Calculated properties

compound  space group  system  experiment  method  atomic volume [Å3/atom]
orthorhombic ZrO2  No. 29  uniaxial strain ε = -1.2% along [100]  unstrained ZrO2 (Pca21): volume 11.28 Å³/atom (diffraction)  rigid-ion Morse (force field)  11.4
trigonal TaWCrC  No. 164  P-3m1 atomic arrangement with 17% mixed pairs  -  DFT (LDA)  12.6
rhombohedral TaMnB4  No. 160  -1% equibiaxial strain in (0001)  -  MACE-MPA-0 (machine-learned potential)  8.7
rhombohedral TiYSc2O6  No. 155  under 5 GPa  -  DFT-PBE  12.0
rock-salt SnS  -  -  volume 24.39 Å³/atom (diffraction)  DFT-PBEsol  23.6
tetragonal BiSbO4  No. 88  under 7.5 GPa  BiSbO4 (C2/c) at ambient pressure: volume 12.86 Å³/atom (293 K, diffraction)  DFT-PBE  13.3
orthorhombic NaMgHBr2  No. 47  under 0.5 GPa  -  DFT-PBE  21.7
HfZr2GeO8  Pmm2  -  -  PET-OMat-S (machine-learned potential)  11.3
hexagonal ZrMoN2  No. 187  uniaxial strain ε = -1% along [1-100]  -  PET-OMAD-S (machine-learned potential)  10.6
monoclinic ordered SnGe1.5Si0.5N4  No. 5  -  -  DFT-PBE  12.4
hexagonal SiC  No. 187  -  SiC (R3m): volume 10.33 Å³/atom (diffraction)  DFT (LDA)  8.9
trigonal ordered In0.5Ga0.5Sb  No. 156  -  -  DFT-PBEsol  31.6
Zr4Ru2N  Fd-3m  at 4 GPa  -  PET-OMat-S+D3(BJ) (machine-learned potential)  16.1
trigonal ordered CdS0.5Se0.5  No. 156  P3m1 atomic arrangement with 25% mixed pairs  -  PET-MAD-S 1.6 (machine-learned potential)  27.0
orthorhombic RhPtO4  No. 47  -2.4% equibiaxial strain in (001)  -  DFT-PBE  10.6
trigonal Mg4As2S  No. 156  -  -  SevenNet-0 (machine-learned potential)  27.7
A-Gd2O3  -  uniaxial strain ε = -1.5% along [1-100]  unstrained Gd2O3 (Ia-3): volume 15.70 Å³/atom (diffraction)  DFT-r2SCAN  14.2
cubic NiW3  No. 225  -  -  DFT (LDA)  14.2
tetragonal YNi2Ge2  No. 139  -  -  PET-OMat-S (machine-learned potential)  16.2
InGaPSb  Pmm2  -2.4% biaxial strain in the (100) plane  -  DFT-PBEsol  26.0
NiAs-type TiTe  -  -  volume 20.34 Å³/atom (diffraction)  PET-OMAD-S (machine-learned potential)  20.5
Cu3Au-type TiPt3  -  +0.5% equibiaxial strain in (110)  unstrained TiPt3 (Pm-3m): volume 14.80 Å³/atom (diffraction)  DFT-PBE  15.4
NaCl-type InP  -  -  InP (F-43m): volume 25.41 Å³/atom (diffraction)  PET-MAD-S 1.6 (machine-learned potential)  20.7
trigonal Sn2PtSe6  No. 164  under 1.5 GPa  -  PBE+D3(BJ)  22.6